First-principles data

We ran r²SCANh on silver hexafluorotitanate (P-31m, no. 162) and found that its calculated smallest direct gap is 3.999 eV.
When HfMoSi2C4 (P3m1, no. 156) is calculated with PBEsol+DMFT, the largest lasting moment of a d shell in the paramagnet is 0.243 μB, the largest instantaneous moment of a d shell is 1.738 μB and the mass enhancement of the quasiparticles is 1.179.
When CuPt intermetallic (P4/nmm, no. 129) is calculated with AM05 (remark: doubtful: it includes the strain energy of another functional's geometry), the energy of formation is -0.08 eV/atom.
When Ca3Pd2 (Immm) (on the lattice of Ca3Ag2) is calculated with HSE06, the density of states within about 0.2 eV of the Fermi level is 0.492 states/eV per atom.
We ran r²SCAN on D019 Fe3Sn (P6_3/mmc, no. 194) and found that its volume is 14.2 Å³/atom. Measurements on it find a volume of 13.98 Å³/atom (diffraction).
When ZnN2F2 (C2/m) (at 0.5 GPa) is calculated with r²SCAN+D3(BJ), the lowest optical phonon at the zone centre (negative if imaginary) is 63.20 cm⁻¹.
We ran PBEsol on Ir2Ga3 intermetallic (P-3m1, no. 164) and found that its energy of formation is -0.36 eV/atom.
When Pb3Sn2S4Se (R3m, no. 160) is calculated with r²SCAN, the lattice constant a is 4.209 Å, the density is 6.718 g/cm³ and the mean distance to the nearest neighbour is 2.955 Å.
We ran r²SCAN on Pb2MnO2Cl2 (I4/mmm, no. 139) (remark: doubtful: it includes the strain energy of another functional's geometry) and found that its energy of formation is -1.47 eV/atom.
When Mg2Sc6CO (Fm-3m) is calculated with HSE06, the energy of formation is -0.88 eV/atom.
When BaMg3Se4 (Pm-3m) is calculated with PBEsol, the volume is 25.2 Å³/atom.
We ran r²SCAN on Al4P2AsSb (R3m) and found that its energy of formation is -0.54 eV/atom.
We ran r²SCAN on Li7TaO6 (lithium tantalum oxide) (R3, no. 146) (-1.5% (11-20) biaxial strain) and found that its calculated smallest direct gap is 5.263 eV.
We ran SevenNet-0 (machine-learned potential) on LaPd2Pt2Ag intermetallic (Imm2, no. 44) (in the SrPd2Pt2Ag lattice) (remark: without LO-TO splitting) and found that its top optical phonon is 234 cm-1.
When ordered Sr2Zn0.5Cd0.5Bi2 (Cm, no. 8) (+2.4% (001) biaxial strain) is calculated with PBEsol, the volume is 33.9 Å³/atom.
We ran r²SCAN on Cs2MoOCl5 (I4mm, no. 107) and found that its mean electron mass is 2.22 m_e.